- tetragonal InGa₂BN₄ in P-4m2: r2SCAN volume 11 Å³/atom
- XeF2 in I4/mmm, at 2 GPa: HSE06+D3 volume 20 Å³/atom
- rhombohedral Ga₂Al₂BAs₅ in R3m: PBEsol volume 21 Å³/atom
- β-Zr in Im-3m: PBEsol volume 22 Å³/atom; vs experiment: volume 23.72 Å³/atom (diffraction)
- Ti5Ir6Al in Immm: PBEsol volume 14 Å³/atom
- tetragonal LuFeSi in P4/nmm: PET-OMat-S (machine-learned potential) volume 17 Å³/atom
- Li2AuTaSe2S2 in Fmm2: r2SCAN volume 23 Å³/atom
- KMg4Sb3 in R-3m: PBEsol volume 30 Å³/atom